First-principles data

We ran PET-OMAD-S (machine-learned potential) on silicon disulfide (SiS2) in P3221, #154 and found that its volume is 21.0 Å³ per atom. When SiS2 (I-42d) is measured, the volume is 21.34 Å³/atom (diffraction).
When Ti2N2O in I4/mmm, #139 is calculated with OFR2, the volume is 14.0 Å³ per atom.
When BaPtH2 in R-3m, #166 is calculated with PET-MAD-S 1.6 (machine-learned potential), the volume is 18.4 Å³ per atom.
When HfRhPdAg in Pmmm, #47 is calculated with PET-MAD-S 1.6 (machine-learned potential), the volume is 16.0 Å³ per atom.
When LaAlGa2 in P-3m1, #164 is calculated with PET-MAD-S 1.6 (machine-learned potential), the volume is 23.0 Å³ per atom.
When aluminium sulfide (Al2S3) in I41md, #109 is calculated with AM05, the volume is 24.0 Å³ per atom.
When Ba3HfTiSnO9 in P3m1, #156 is calculated with r2SCAN, the volume is 13.8 Å³ per atom.
When PdInSn in P63mc, #186 is calculated with PBEsol, the volume is 21.8 Å³ per atom.
When NaAlP2Se6 in C2 is calculated with r²SCAN+D3(BJ), the volume is 24.1 Å³ per atom.
We ran TM on ScCu4In in F-43m, #216 and found that its volume is 14.1 Å³ per atom.
When AlGaPBi in Cc is calculated with LC-ωPBE, the volume is 24.2 Å³ per atom.
We ran PET-OMat-S (machine-learned potential) on ordered LiNi2As1.5P0.5 in Amm2, #38 and found that its volume is 14.9 Å³ per atom.
When L12 Pt3In in Pm-3m (+0.8% biaxial strain in the (111) plane) is calculated with PET-OMAD-S (machine-learned potential), the volume is 16.0 Å³ per atom. When unstrained Pt3In (Pm-3m) is measured, the volume is 15.86 Å³/atom (diffraction).
When SrBiAsO6 in P312, #149 (-1.2% equibiaxial strain in (0001)) is calculated with r²SCAN+D3(BJ), the volume is 13.9 Å³ per atom.
When ordered Ga0.5Al0.5O in R-3m, #166 (under uniaxial strain of +1.2% in the [1-100] direction) is calculated with mBEEF, the volume is 10.5 Å³ per atom.
When AgCuTlInS4 in I-4, #82 is calculated with PET-OMat-S (machine-learned potential), the volume is 24.0 Å³ per atom.
We ran MACE-MPA-0+D3(BJ) (machine-learned potential) on Ca3SeO6 in R-3, #148 and found that its volume is 12.4 Å³ per atom.
We ran r2SCAN on ordered AlP0.5As0.25Sb0.25 in R3m, #160 (under 4 GPa pressure) and found that its volume is 22.1 Å³ per atom.
We ran MACE-MPA-0 (machine-learned potential) on Pd3Ag in Pm-3m, #221 (-1.5% equibiaxial strain in (001)) and found that its volume is 15.8 Å³ per atom.
When BaCa2S3 in P-3m1, #164 is calculated with LDA, the volume is 24.6 Å³ per atom.
When Tl6WO12 in R-3, #148 is calculated with PBEsol, the volume is 13.6 Å³ per atom.
We ran PBEsol on cobalt metaborate (CoB2O4) in C2/c, #15 (remark: not the ground state) and found that its volume is 7.6 Å³ per atom.
We ran PET-MAD-S 1.6+D3(BJ) (machine-learned potential) on BTeF in Amm2, #38 and found that its volume is 24.2 Å³ per atom.
We ran PET-OMAD-S+D3(BJ) (machine-learned potential) on LiScBr4 in P2/m, #10 and found that its volume is 24.5 Å³ per atom.
We ran LDA on CsClF6 in R-3 and found that its volume is 15.3 Å³ per atom.
We ran r²SCAN+D3(BJ) on ordered Mg0.25Cd0.25Hg0.25Zn0.25Te in Pm, #6 and found that its volume is 32.6 Å³ per atom.
We ran r2SCAN on zinc-blende beryllium selenide in F-43m, #216 (+1% equibiaxial strain in (001)) and found that its volume is 17.4 Å³ per atom.
When γ''-NbNi3 in I4/mmm, #139 is calculated with OFR2, the volume is 11.9 Å³ per atom. In experiments on it, the volume is 12.14 Å³/atom (diffraction).
When BaTeSe2 in P4mm, #99 (+1% equibiaxial strain in (001)) is calculated with r2SCAN, the volume is 32.4 Å³ per atom.
When Zr2BiSb in R3m, #160 (under uniaxial strain of -2.25% in the [0001] direction) is calculated with HSE06, the volume is 25.3 Å³ per atom.
When KZnAs in P-6m2, #187 is calculated with r2SCAN, the volume is 26.4 Å³ per atom. Experimentally, KZnAs (P63/mmc) has a volume of 26.43 Å³/atom (diffraction).
We ran HSE06 on Y3NiGa3Si2 in P-62m, #189 and found that its volume is 18.6 Å³ per atom.